DFT results

[PBE] TiCoZn2 (space group Fm-3m), with the lattice vectors of TiPdZn2: magnetic moment = 0.00 μB per atom
[SevenNet-0 (machine-learned potential)] RbNaBeF4 (space group P6_3) (remark: without LO-TO splitting): ω_max(Γ) = 823 cm^-1
[mBJ] Pb4SSe3 (space group Imm2): electron effective mass m* = 0.29 mₑ
[PBE+D3(BJ)] InBAsBi (space group R3m): E_form = 0.35 eV per atom
[rigid-ion Morse (force field)] MgZn5O6 (space group Cm), uniaxial [001] strain of +3.6%: cell volume per atom = 11.8 Å³ per atom
[PBEsol] MnCo3 (space group Pm-3m): density = 9.467 g/cm³, mean nearest-neighbor separation = 2.431 Å, lattice constant a = 3.438 Å, ⟨d_NN⟩ (Mn site, 12-fold coordination) = 2.431 Å
[LDA] ferroelectric lithium metatantalate, under biaxial strain of +1.2% in the (11-20) plane: cell volume per atom = 10.4 Å³ per atom; vs observed: unstrained LiTaO3 (R3c): volume = 10.56 Å³/atom (diffraction)
[PBEsol] Bi2Sb4Se3Te6, 2D sheet, isotropic in-plane strain of +4%: valence band maximum below the vacuum level = 5.37 eV
[RPBE] TaTi3Si8 (space group Pmm2): cell volume per atom = 14.8 Å³ per atom
[PBE] CrNbN2 (space group R-3m): DOS within ~0.2 eV of E_F = 0.514 states/eV per atom, mean Fermi velocity ⟨v_F⟩ = 4.803 10⁵ m/s, near-E_F spin polarization = 3.23 %, largest local magnetic moment (spin contribution) = 2.072 μB
[BKS (force field)] high quartz (silicon(IV) oxide), uniaxial [1-100] strain of -1.5%: elastic strain energy = 1.292 meV atom⁻¹, stress along the uniaxial loading direction (positive for tension) = -1.962 GPa
[PBE+U] KCdNiF6 (space group Imma): largest local magnetic moment (spin contribution) = 1.060 μB
[PBE] SnGeTe2 (space group Pmn2_1), (010)-plane biaxial strain: -2.25%, cell clamped out of plane (remark: doubtful): DOS within ~0.2 eV of E_F = 0.057 states/eV per atom
[revPBE+D3(BJ)] GeSiO4 (space group P21), -1.6% biaxial strain in the (001) plane: orientationally averaged effective hole mass (harmonic average) = 2.671 mₑ
[MACE-MPA-0 (machine-learned potential)] SnGeSi4N8 (space group Pm), under biaxial strain of +0.5% in the (001) plane: cell volume per atom = 12.0 Å³ per atom
[PBEsol] zinc-blende tantalum(IV) carbide: cell volume per atom = 13.7 Å³ per atom; vs observed: TaC (Fm-3m): volume = 11.04 Å³/atom (diffraction)